{"formula": "silver phosphide (AgP2)", "sg": "P2_1/c", "case": "(100) slab, thickness t = 11.3 Å", "xc": "HSE06+D3(BJ)", "calculated smallest direct gap [eV]": 1.761}
{"formula": "Cd1 Cl1 H1 O1(11-20) surface", "sg": "P6_3mc", "case": "thickness t = 9.1 Å", "xc": "r2SCAN+rVV10", "calculated smallest direct gap [eV]": 3.480}
{"formula": "zirconium platinum silicide (ZrPtSi)", "sg": "F-43m", "case": "(110) slab, thickness t = 10.7 Å", "xc": "HSE06@PBE", "remark": "doubtful: the step to a band edge, which was taken from another method's bands, may not hold here", "calculated smallest direct gap [eV]": 0.484}
{"formula": "MoSSe", "sg": "Cm", "case": "sheet, 2 layers", "xc": "HSE06@PBE", "calculated smallest direct gap [eV]": 2.032}
{"formula": "potassium silver bromide (KAgBr2)", "sg": "P-3m1", "case": "(10-10) slab, thickness t = 7.3 Å", "xc": "PW91", "calculated smallest direct gap [eV]": 2.614}
{"formula": "NaH", "sg": "Fm-3m", "xc": "PBE0@PBE", "calculated smallest direct gap [eV]": 6.452}
{"formula": "PbFCl-type SrFI", "case": "nanosheet, 1 layer thick", "xc": "DFT-HSE06", "calculated smallest direct gap [eV]": 5.755}
{"formula": "cesium rubidium chloride (Cs5RbCl6)", "sg": "P-3m1", "case": "(10-10) slab, thickness t = 12.6 Å", "xc": "HSE06@PBE", "calculated smallest direct gap [eV]": 4.538}
{"formula": "aluminum nitride (AlN)", "case": "(11-20) slab, thickness t = 4.7 Å", "xc": "vdW-DF-cx", "calculated smallest direct gap [eV]": 2.037, "expt.": "bulk AlN (wurtzite, P63mc): band gap 6.2 eV (300 K, direct)"}
{"formula": "InGaPAs", "sg": "P3m1", "case": "(11-20) surface, 8.1 Å film", "xc": "HSEsol", "calculated smallest direct gap [eV]": 2.147}
{"formula": "Ge2TeSe", "sg": "Pmc21", "case": "sheet, 1 layer", "xc": "PBE0@PBE", "calculated smallest direct gap [eV]": 1.851}
{"formula": "ordered GeSb2Se1.5Te2.5", "sg": "Cm", "xc": "HSE06@PBE", "calculated smallest direct gap [eV]": 0.535}
{"formula": "aluminum antimonide (AlSb)", "case": "(110) slab, thickness t = 19.5 Å", "xc": "DFT-r2SCAN", "calculated smallest direct gap [eV]": 1.482, "expt.": "bulk AlSb (sphalerite, F-43m): smallest direct gap 2.38 eV"}
{"formula": "ordered In0.5Ga0.25Al0.25P(010) surface", "sg": "Cm", "case": "thickness t = 4.0 Å", "xc": "HSE06@PBE", "calculated smallest direct gap [eV]": 2.786}
{"formula": "tungsten sulfide (WS2)", "sg": "P6_3/mmc", "xc": "rev-vdW-DF2", "calculated smallest direct gap [eV]": 1.806, "expt.": "smallest direct gap 1.97 eV (spectroscopic ellipsometry)"}
{"formula": "Ge2SiH", "case": "sheet, with Br for the outermost H", "xc": "WC", "calculated smallest direct gap [eV]": 0.588}
{"formula": "CaMgC2N4", "sg": "C2/m", "case": "(010) surface, 8.6 Å film", "xc": "HSE06@PBE", "calculated smallest direct gap [eV]": 4.191}
{"formula": "tantalum oxide (Ta2O5)", "sg": "Pmmn", "case": "(010) slab, thickness t = 13.0 Å", "xc": "PBE0@PBE", "remark": "doubtful: the cell's symmetry or starting geometry may have kept it from a lower structure", "calculated smallest direct gap [eV]": 4.466, "expt.": "bulk Ta2O5 (Amm2): band gap 4.0 eV (powder, diffuse reflectance)"}
{"formula": "ZrO2", "sg": "P42/nmc", "xc": "rSCAN", "calculated smallest direct gap [eV]": 4.715, "expt.": "ZrO2 (tetragonal, P42/nmc): smallest direct gap 5.87 eV (film, nanostructure, 5 nm layers in Al2O3 nanolaminate, Al2O3 absorption subtracted, optical transmission and reflection)"}
{"formula": "GaAlWO6", "sg": "P-421m", "case": "(100) surface, 6.9 Å film", "xc": "PBE0@PBE", "calculated smallest direct gap [eV]": 4.654}
{"formula": "CuAsN2", "sg": "I-42d", "case": "(110) surface, 9.6 Å film", "xc": "DFT-HSE06", "calculated smallest direct gap [eV]": 0.687}
{"formula": "Cl2 Cs1 I1(11-20) surface", "sg": "R-3m", "case": "thickness t = 15.0 Å", "xc": "HSE06@PBE", "calculated smallest direct gap [eV]": 3.437}
{"formula": "ordered AlAs0.5Sb0.5(11-20) surface", "sg": "R3m", "case": "thickness t = 10.5 Å", "xc": "DFT (LDA)", "calculated smallest direct gap [eV]": 0.933}
{"formula": "ordered Ge0.5Si0.5O2", "sg": "C222_1", "xc": "HSE06@PBE", "calculated smallest direct gap [eV]": 6.318}
{"formula": "cadmium chloride (CdCl2)", "sg": "R-3m", "case": "nanosheet, 1 layer thick", "xc": "HSE06@PBE", "calculated smallest direct gap [eV]": 5.246, "expt.": "bulk CdCl2 (R-3m): band gap 6.4 eV (single crystal, near-normal-incidence reflectance)"}
{"formula": "ordered Cd0.5Zn0.5Se(11-20) surface", "sg": "R3m", "case": "thickness t = 6.2 Å", "xc": "HSE06@PBE", "calculated smallest direct gap [eV]": 2.551, "expt.": "bulk Cd0.5Zn0.5Se (alloy, F-43m): band gap 2.1 eV (experimental value quoted from Adachi's 2009 compilation)"}
{"formula": "chalcopyrite ZnSnSb2(110) surface", "case": "thickness t = 4.4 Å", "xc": "HSEsol", "calculated smallest direct gap [eV]": 1.327, "expt.": "bulk ZnSnSb2 (chalcopyrite, I-42d): band gap 0.4 eV (298 K)"}
{"formula": "2H-CuScO2", "sg": "P63/mmc", "xc": "DFT-PBE", "calculated smallest direct gap [eV]": 2.437, "expt.": "CuScO2 (3-layer polytype, R-3m): optical gap 3.88 eV (powder, UV-vis absorption spectra)"}
{"formula": "3C-SiC", "sg": "F-43m", "xc": "PBE0@PBE", "calculated smallest direct gap [eV]": 6.433, "expt.": "smallest direct gap 6.0 eV (cubic, 300 K)"}
{"formula": "Ge3 H1 Si1", "case": "nanosheet", "xc": "DFT-HSE06", "calculated smallest direct gap [eV]": 1.064}
{"formula": "Cs1 F1 La1 N1(11-20) surface", "sg": "R3m", "case": "thickness t = 5.8 Å", "xc": "PBE0@PBE", "calculated smallest direct gap [eV]": 2.095}
{"formula": "cesium telluride (Cs2Te)", "sg": "Pnma", "case": "(001) slab, thickness t = 17.1 Å", "xc": "DFT-PBEsol", "calculated smallest direct gap [eV]": 1.771, "expt.": "bulk Cs2Te (Pnma): band gap 3.3 eV"}